Computed values

When LiMgN (alloy, Fm-3m) is measured, the band gap is 3.2 eV (photoacoustic spectroscopy). Calculations on lithium magnesium nitride (P4/nmm, no. 129) with HSE06 hybrid DFT yield a calculated band gap of 2.15 eV.
Measurements on Li2GeO3 (Cmc21) find an optical gap of 6.0 eV. With HSE06 hybrid DFT, we obtain for lithium metagermanate (Cmc2_1, no. 36) a calculated band gap of 5.70 eV.